TaVPt2 (Fmmm); PET-OMat-S (machine-learned potential); V/N 15.4 A^3/atom
RhTi₃Zn₂ (P4mm); DFT (r2SCAN); V/N 15.2 A^3/atom
CGe₅Sn₂ (Cmm2), ε_biax = -0.8% in the (100) plane; DFT (r2SCAN); V/N 22.2 A^3/atom
1T-palladium diselenide (P-3m1), uniaxially strained by -1% along [0001]; rev-vdW-DF2; V/N 20.4 A^3/atom [expt.: unstrained PdSe2 (Pbca): volume 21.20 Å³/atom (diffraction)]